Computed values

compound; space group; system; expt.; functional; remark; result
Cd3 Pt2 Sr1; P6/mmm, No. 191; -; -; WC; doubtful: it includes the strain energy of another functional's geometry; formation energy -0.46 eV/atom
Ca1 H4 K1 Rb1; I4mm, No. 107; -; -; DFT-r2SCAN; -; εs 10.8
Ti4Co3Cu; Pmmm; -; -; MVS; -; net magnetic moment μ 0.21 μ_B/atom
La2Rh4ZnIn5; Cmmm; -; -; DFT-PBEsol; -; computed bandgap 0.00 eV
Li1 Sc1 Te2; R-3m, No. 166; -; -; PET-MAD-S 1.6 (machine-learned potential); without LO-TO splitting; highest phonon wavenumber at q = 0 (without LO–TO splitting) 283 1/cm
Zr3AlC2 MAX phase; P63/mmc, No. 194; -; -; DFT-HSE06; -; computed bandgap 0.00 eV
PdMnO2; R-3m; on the lattice of PdCoO2; -; DFT-PBEsol; -; net magnetic moment μ 0.53 μ_B/atom
NaGaSe2O8; C2/m; -; -; HLE16; -; computed bandgap 3.25 eV
Ge1 La3 S1 Se1; C2, No. 5; -; -; DFT-HSE06; -; "density of states N(E) averaged over approximately EF ± 0.4 eV 0.282 states/eV per atom; ΔE_mix vs. Immm La3GeSe2 and Immm La3GeS2 4.500 meV atom⁻¹"
Cr1 Na2 S4 Ti1; P2/m, No. 10; on the lattice of Na2TiCrSe4; -; DFT-r2SCAN; without LO-TO splitting; highest phonon wavenumber at q = 0 (without LO–TO splitting) 298 1/cm
Ga1 Sr1 Y1; P4/nmm, No. 129; -; -; AM05; -; formation energy -0.33 eV/atom
Cd1 Hg4 Se3 Te2; Imm2, No. 44; +0.8% biaxial strain in the (001) plane; -; SOGGA; without LO-TO splitting; highest phonon wavenumber at q = 0 (without LO–TO splitting) 172 1/cm
Al3 In1 P2 Sb2; P-4m2, No. 115; -; -; DFT-PBEsol; -; CBM effective mass 0.23 m₀
manganese metagermanate (MnGeO3); Pmma, No. 51; -; -; HLE17; not the ground state; net magnetic moment μ 1.00 μ_B/atom
Al3P2As; Pmn21; -; -; DFT (LDA); doubtful; CBM effective mass 0.32 m₀
quaternary Heusler CrFeCoGa; F-43m, No. 216; -; saturation moment per atom 0.5175 μB (cubic quaternary Heusler, LiMgPdSn type, 8 K, magnetisation isotherm); optB86b-vdW; doubtful; net magnetic moment μ 0.49 μ_B/atom
pyrite-type PbO2; Pa-3; +4.5% shear strain between [110] and [001]; -; DFT-PBEsol; -; min. optical phonon freq. at Γ (imag. as negative) -45.14 1/cm
AuInAg; R-3m; -; -; DFT-r2SCAN; -; min. optical phonon freq. at Γ (imag. as negative) 15.53 1/cm
Fe7 Mn1 N2; I4/mmm, No. 139; -; -; DFT-PBEsol; doubtful; "density of states N(E) averaged over approximately EF ± 0.4 eV 1.030 states/eV per atom; spin polarisation in the vicinity of the Fermi level -5.32 %; modulus of rigidity (Hill average) 106.9 GPa; VRH-averaged elastic modulus E 269.6 GPa; maximum phonon frequency at Γ (simulation cell) 778.1 1/cm; maximum spin magnetic moment on a single atom 2.843 Bohr magnetons"
Al1 As6 Ga2 In3; Pmm2, No. 25; -; -; DFT-HSE06; -; computed minimum vertical band gap 0.987 eV
Hf2 O8 Si1 Ti1; I-4m2, No. 119; at 3 GPa; -; DD-r2SCANH; -; computed bandgap 6.60 eV
Cu3 Ge1 N1; Pm-3m, No. 221; -; -; DFT-HSE06; -; cell volume per atom 12.6 Å³ per atom
ordered Sn0.5Ge0.5; Cm, No. 8; -; -; HISS; -; cell volume per atom 27.1 Å³ per atom
Br6 In2 K1 Lu1; R3, No. 146; -; -; PET-OMat-S (machine-learned potential); -; min. optical phonon freq. at Γ (imag. as negative) 34.30 1/cm